WC run on thenardite (Na2SO4) [Fddd], +1% uniaxial strain along [100] finished: computed energy gap = 5.4 eV
r2SCANh run on ordered Hf0.5Ti0.5O2 [P-421m, #113], in the unit cell of HfSnO4 finished: computed energy gap = 3.4 eV [measured: Hf0.5Ti0.5O2 (orthorhombic, Pbcn): optical gap = 3.42 eV (film, annealed, indirect allowed transition, XPS Hf:Ti 0.38:0.62, optical absorption)]
DFT-PBE run on RuNiGe2 [P21, #4], -2.4% isotropic strain within the (010) plane finished: computed energy gap = 0.0 eV
DFT-PBEsol run on NdLa [R-3m, #166] finished: computed energy gap = 0.0 eV
mBJ run on spinel Si3N4 finished: computed energy gap = 4.7 eV [measured: band gap = 4.8 eV (c (cubic))]
DFT-PBE run on Ge2SbAsTe5 [P3m1, #156], +1% isotropic strain within the (0001) plane finished: computed energy gap = 0.2 eV
GW (G0W0 from PBE) run on Pb2HfTiO6 [R3m, #160] finished: computed energy gap = 3.8 eV
HSE06@PBE run on BaPbHf2O6 [Pmm2], +0.8% uniaxial strain along [001] finished: computed energy gap = 5.0 eV
HSE06@PBE run on Zn3In2S6 [P3m1, #156], +2.4% isotropic strain within the (0001) plane finished: computed energy gap = 1.3 eV [measured: unstrained Zn3In2S6 (P3m1): band gap = 2.8 eV (optical absorption)]
BLYP run on BaBi2 [Cmcm, #63] finished: computed energy gap = 0.0 eV
HSE06@PBE run on Ge3Si3N8 [Pm] finished: computed energy gap = 4.6 eV
DFT-PBE run on MgHgZn2S4 [P3m1, #156], -2.4% isotropic strain within the (0001) plane finished: computed energy gap = 0.9 eV